Computed values

ordered Ge0.75Sn0.25 (P2/m) by GFN1-xTB (tight binding) → volume 26.1 Å³/atom
Cu6FeGeS8 (F-43m), at p = 10 GPa by PET-OMat-S (machine-learned potential) → volume 16.1 Å³/atom
EuRe2SiC (Cmcm) by PBE+U → volume 16.3 Å³/atom
A-type gadolinium oxide by CHGNet 0.3.0 (machine-learned potential) → volume 14.5 Å³/atom; vs expt.: Gd2O3 (Ia-3): volume 15.70 Å³/atom (diffraction)